Calculated properties

the scandium tin selenide Sc2SnSe4 (R-3m) was studied in r2SCAN+rVV10, where its G equals 20 GPa and its elastic modulus (E) equals 52 GPa.
Within r2SCAN meta-GGA, HfAl3C3 (P63/mmc) is found to have a G of 156 GPa and an elastic modulus (E) of 371 GPa.
Within r2SCAN+rVV10, Li2Mg4Pd4GeSb3 (Cmm2) is found to have a G of 40 GPa and an elastic modulus (E) of 104 GPa.
the magnesium nickel oxide Mg4NiO5 (R-3m) was studied in r2SCAN+U, where its G equals 121 GPa and its elastic modulus (E) equals 294 GPa.
Within r2SCAN+rVV10, In2SnTa2O6 (C2/m) is found to have a G of 33 GPa and an elastic modulus (E) of 89 GPa.
Sc3Se4 (Pm-3m) was studied in r2SCAN+rVV10, where its G equals 53 GPa and its elastic modulus (E) equals 132 GPa.
FeGeSi (Cmce) was studied in r2SCAN meta-GGA, where its G equals 112 GPa and its elastic modulus (E) equals 276 GPa.
Within r2SCAN meta-GGA, Ho8Bi3O8Te (P4/mmm) is found to have a G of 40 GPa and an elastic modulus (E) of 104 GPa.
Ca2CuNi2V3O12 (Iba2) was studied in r2SCAN+U, where its G equals 51 GPa and its elastic modulus (E) equals 132 GPa.
Ag2HgSiTe2Se2 (C2) was studied in r2SCAN+rVV10, where its G equals 12 GPa and its elastic modulus (E) equals 32 GPa.
LiCuO2 (P63/m) was studied in r2SCAN+U, where its G equals 14 GPa and its elastic modulus (E) equals 37 GPa.
Within r2SCAN meta-GGA, intermetallic HfTa8MoGa2 (Cccm) is found to have a G of 66 GPa and an elastic modulus (E) of 177 GPa.
Within r2SCAN meta-GGA, the lanthanum samarium thorium nitride LaSm2Th4N7 (P1) is found to have a G of 90 GPa and an elastic modulus (E) of 229 GPa.
LaBiTeO6 (P212121) was studied in r2SCAN meta-GGA, where its G equals 39 GPa and its elastic modulus (E) equals 105 GPa.
the lanthanum bismuth technetium oxide LaBiTc2O10 (P1) was studied in r2SCAN meta-GGA, where its G equals 15 GPa and its elastic modulus (E) equals 37 GPa.
Within r2SCAN meta-GGA, magnesium diboride (I4_1/amd) is found to have a G of 125 GPa and an elastic modulus (E) of 298 GPa. Measurements on MgB2 (P6/mmm) find a shear modulus of 115.6 GPa (polycrystal, 295 K, resonant ultrasound spectroscopy) and a Young's modulus of 385 GPa (single crystal, 60 mN load, inclusion grains in sintered sample, nanoindentation).